Computed values

Crystal & Case & expt. & Functional & Remark & Result \\
\hline
NaCl-type NaBr & - & NaBr (Fm-3m): highest zone-centre phonon = 135 cm⁻¹ (film, far-infrared transmission) & GGA-PBEsol & without LO-TO splitting & highest-frequency Γ mode without LO–TO splitting 138 cm⁻¹ \\
CdTe & +3% biaxial strain in the (001) plane, other dimensions held & - & PET-OMAD-S (machine-learned potential) & - & lowest zone-centre optic mode frequency (negative when imaginary) 128.6 cm⁻¹ \\